Formula & Space group & System & observed & Functional & Result \\
\hline
Tl2Mn3Se4 & Ibam & - & - & r²SCAN & density 6.10 g/cm3; energy above the convex hull of competing phases 50 meV/atom; atomization energy per atom 3.41 eV/atom \\
La3AgSnS7 & P63 & - & - & HSE & calculated bandgap energy 2.96 eV \\
orthorhombic potassium lithium phosphide (KLi$_{2}$P) & Pmmn, no. 59 & - & - & G0W0 with the Wannier-Mott model (from r²SCAN) & lowest zero-momentum exciton energy E$_{X}$ (G0W0/BSE) 2.10 eV \\
double perovskite Ba$_{2}$MgMoO$_{6}$ & - & - & - & r²SCAN+U & bulk elastic modulus 134 GPa \\
calcite-type indium borate & R$\bar{3}$c, no. 167 & - & band gap 5.4 eV (powder) & r²SCAN+rVV10 & calculated bandgap energy 3.63 eV \\
rhombohedral Fr$_{2}$IBr$_{5}$ & R$\bar{3}$m, no. 166 & temperature: 300 & - & PET-MAD, anharmonic (SCPH), static frequency at 300 K, on a structure that the potential relaxed and DFT didn't & static frequency of the lowest Γ-point optical phonon at 300 K from SCPH with a machine-learned potential 18 cm^-1 \\
Cs2HfF6 & Fm-3m & - & - & DD-r²SCANH with spin-orbit coupling & calculated bandgap energy 13.12 eV \\
cubic BaTiO3 & Pm-3m & - & - & GGA-PBE & net magnetization 0.00 Bohr magnetons per atom \\
rhombohedral thallium yttrium iodide (Tl$_{3}$YI$_{6}$) & R3, no. 146 & - & - & r²SCAN+rVV10 & atomic volume 44.8 Å³/atom \\
triclinic rubidium arsenide (Rb$_{3}$As$_{7}$) & P$\bar{1}$, no. 2 & - & - & r²SCAN+rVV10 & density 3.76 g/cm3; atomization energy per atom 2.84 eV/atom \\
orthorhombic rubidium sodium hydride (RbNa$_{2}$H$_{3}$) & Immm, no. 71 & - & - & HSE & calculated smallest direct gap 4.17 eV \\
hexagonal KLiSiF$_{6}$ & P6$_{3}$mc, no. 186 & - & - & r²SCAN0 & heat of formation -3.46 eV/atom \\
monoclinic potassium trimolybdate & C2/c, no. 15 & - & density 3.64 g/cm³ (single crystal, X-ray density, X-ray diffraction) & r²SCAN & density 3.58 g/cm3; energy above the convex hull of competing phases -2 meV/atom; atomization energy per atom 5.34 eV/atom \\
TiZr2I6 & No. 11 & - & - & r²SCAN+rVV10 & calculated bandgap energy 0.54 eV \\
orthorhombic potassium tetrachlorochromate(II) & Cmce, no. 64 & - & - & r²SCAN+rVV10 fit to orders, mean field & mean-field Curie temperature from energy mapping 557 K \\
NiPt2Zn & I4/mmm & - & - & GGA-PBE & net magnetization 0.27 Bohr magnetons per atom \\